According to DFT (PBEsol), trigonal Mn6CN2 (space group P-31m, no. 162) (at 10 GPa) has a bulk modulus of 279 GPa.
According to DFT (PBEsol), orthorhombic VFeCoAg (space group Pmmm, no. 47) (remark: doubtful) has an orbital moment of the most magnetic element of 0.054 μB.
At the r2SCAN meta-GGA level, orthorhombic Ga4Al3Sb3As4 (space group Imm2, no. 44) shows a density of 4.783 g/cm³, a mean distance to the nearest neighbour of 2.527 Å, a lattice constant a of 4.164 Å, a lattice constant b of 4.166 Å, a lattice constant c of 41.02 Å and a mean distance from the Sb site to its 4 nearest neighbours of 2.620 Å.
At the r2SCAN meta-GGA level, monoclinic GaVO4 (space group P2/c, no. 13) (in the GaTaO4 lattice) shows a median energy of the optical transitions of 4.415 eV.
According to DFT (PBEsol), In3AlN2As2 (space group P3m1) has a formation energy of 0.05 eV/atom.
At the DFT (PBEsol) level, cubic Laves phase LaAl2 (remark: without LO-TO splitting) shows a highest zone-center phonon frequency of 329 cm-1.
According to r2SCAN meta-GGA, monoclinic CaSF (space group C2/m, no. 12) has a calculated smallest direct gap of 2.807 eV.
According to r2SCAN+SOC, BaTiP2 (space group R-3m) has a formation energy of -1.10 eV/atom.
At the r2SCAN meta-GGA level, zircon-type LuVO4 (space group I41/amd) (-1.5% biaxial strain in the (001) plane) shows a calculated smallest direct gap of 3.276 eV. Experimentally, unstrained LuVO4 (I41/amd) has a band gap of 3.79 eV (normal-incidence reflectance maximum).
According to optPBE-vdW, hexagonal Mn2Ge (space group P6_3/mmc, no. 194) (+0.75% (0001) biaxial strain) has a density of states within about 0.2 eV of the Fermi level of 0.964 states/eV per atom, a spin polarisation near the Fermi level of -16.20 % and a largest spin moment on one atom of 2.212 μB.
At the r2SCAN meta-GGA level, Rh2CoPb (space group I4/mmm) (remark: doubtful: it relaxed to a cell whose proportions differ from the given one's by over 8%) shows a volume of 15.4 Å³/atom.
At the DFT (PBEsol) level, CrPd3 (space group I4/mmm) shows a lattice constant a of 3.845 Å, a lattice constant c of 15.27 Å, a density of 10.93 g/cm³, a mean distance to the nearest neighbour of 2.702 Å, a shortest distance from Pd to its first shell of neighbours of 2.698 Å and a longest distance from Pd to its first shell of neighbours of 2.720 Å.
According to DFT (PBEsol), orthorhombic Cd2GeSe4 (space group Ama2, no. 40) (remark: doubtful: it relaxed to a cell whose proportions differ from the given one's by over 8%) has an energy relative to the I-42m order of 88.45 meV/atom.
At the DFT (PBEsol) level, monoclinic Mg3CdHf4Pt6 (space group Pm, no. 6) shows a formation energy of -0.82 eV/atom.
At the MACE-MPA-0 (machine-learned potential) level, tetragonal Ni6RhCo (space group P4/mmm, no. 123) shows a formation energy of 0.03 eV/atom.
According to r2SCAN+D4, monoclinic C4S6 (space group P2_1/c, no. 14) (at 6 GPa) has a mean electron effective mass of 0.89 m_e.
At the GW (G0W0@r2SCAN) level, cubic ZnTiF6 (space group Fm-3m, no. 225) (at 16 GPa) shows a calculated band gap of 8.46 eV.
According to vdW-DF-cx, rhombohedral Al5PAs4 (space group R-3m, no. 166) (+3.6% axial strain in the [0001] direction) has a calculated band gap of 0.00 eV.
According to HSE06 hybrid DFT, orthorhombic SnPbTi2O6 (space group Amm2, no. 38) has a calculated band gap of 2.63 eV.
At the HSE06 hybrid DFT level, rhombohedral SrLa2TiO6 (space group R-3, no. 148) (in the SrLa2SnO6 lattice) shows an elastic constant C33 of 158.5 GPa, an elastic constant C44 of 37.97 GPa, a Poisson's ratio (Hill average) of 0.234, a longitudinal speed of sound in a polycrystal of 5.177 km/s, a transverse speed of sound in a polycrystal of 3.049 km/s and an elastic Debye temperature of 401.9 K.
According to PET-OMat-S+D3(BJ) (machine-learned potential), Ta3NbO10 (space group Cm) (+0.8% biaxial strain in the (001) plane) has a volume of 14.2 Å³/atom.
According to HSE06+D3(BJ), monoclinic C12H6Se6 (space group C2/c, no. 15) has a calculated band gap of 1.67 eV.
According to HSE06 hybrid DFT, rhombohedral Li2AgAsI6 (space group R-3, no. 148) (at 2 GPa) (remark: doubtful) has a mean electron effective mass of 0.43 m_e.
At the vdW-DF2 level, trigonal YFeI (space group P-3m1, no. 164) (in the YGaI lattice) shows a density of states within about 0.2 eV of the Fermi level of 0.528 states/eV per atom, a spin polarisation near the Fermi level of -65.26 % and a largest spin moment on one atom of 1.494 μB.